First-principles data

compound	space group	system	lab value	method	result
Sr2InNbO6	No. 123	-	-	PBEsol	unit-cell parameter a 4.072 Å; cell length c 8.237 Å; density ρ 5.822 g cm⁻³; mean nearest-neighbour distance 2.143 Å
V3Re2C	No. 213	-	-	PBE	unit-cell parameter a 6.740 Å
beta1-Ni3Si	-	-	a = 3.504 Å, density 7.91 g/cm³ (X-ray)	PBEsol	unit-cell parameter a 3.461 Å; density ρ 8.178 g cm⁻³; mean nearest-neighbour distance 2.447 Å; smallest first-neighbour distance of silicon 2.447 Å; maximum distance from Si to its first-shell neighbors 2.447 Å
AgCu3Ni2Sn2	No. 38	-3% biaxial strain parallel to (010)	-	PBE	unit-cell parameter a 4.259 Å; lattice parameter b 6.032 Å; cell length c 9.182 Å; density ρ 9.198 g cm⁻³; mean nearest-neighbour distance 2.603 Å; smallest first-neighbour distance of tin 2.609 Å
Ni3Pb2Si3P6	No. 217	-	-	PBE	unit-cell parameter a 9.952 Å
AlSb	-	-	a = 6.136 Å (sphalerite, 298 K), density 4.26 g/cm³ (cubic, 298 K)	r²SCAN	unit-cell parameter a 6.183 Å; density ρ 4.179 g cm⁻³; mean nearest-neighbour distance 2.677 Å; smallest first-neighbour distance of antimony 2.677 Å; maximum distance from Sb to its first-shell neighbors 2.677 Å
La2TiO5	No. 62	-	a = 11.007, b = 3.944, c = 11.4 Å (293 K, diffraction, on the paper's own axes), density 5500 kg/m³	PBEsol	unit-cell parameter a 10.96 Å; lattice parameter b 3.902 Å; cell length c 11.36 Å; density ρ 5.547 g cm⁻³; mean nearest-neighbour distance 2.064 Å; smallest first-neighbour distance of lanthanum 2.367 Å
ordered Ge1.5Si1.5N4	No. 174	-0.5% strain applied along the [0001] axis	-	PBEsol	unit-cell parameter a 7.843 Å; cell length c 2.980 Å; density ρ 4.333 g cm⁻³; mean nearest-neighbour distance 1.764 Å; smallest first-neighbour distance of nitrogen 1.736 Å; maximum distance from N to its first-shell neighbors 1.856 Å
IrCoNi2Si4	No. 6	+3% biaxial strain parallel to (001)	-	PBEsol	unit-cell parameter a 5.353 Å; lattice parameter b 3.361 Å; cell length c 5.692 Å; density ρ 7.797 g cm⁻³; mean nearest-neighbour distance 2.313 Å; smallest first-neighbour distance of silicon 2.282 Å
ordered Tm2Cd0.5Hg0.5S4	No. 216	-	-	LDA	unit-cell parameter a 10.94 Å; density ρ 6.323 g cm⁻³; mean nearest-neighbour distance 2.551 Å
Cu3AuBr4	No. 139	-	-	PBE	unit-cell parameter a 5.483 Å; cell length c 11.39 Å; density ρ 6.860 g cm⁻³; mean nearest-neighbour distance 2.677 Å
Ca2NI	R-3m	-3% uniaxial strain along [11-20]	unstrained Ca2NI (R-3m): a = 3.809, c = 21.795 Å	PBEsol	unit-cell parameter a 3.753 Å; cell length c 21.73 Å; density ρ 4.239 g cm⁻³; mean nearest-neighbour distance 2.634 Å; smallest first-neighbour distance of calcium 2.433 Å; maximum distance from Ca to its first-shell neighbors 2.506 Å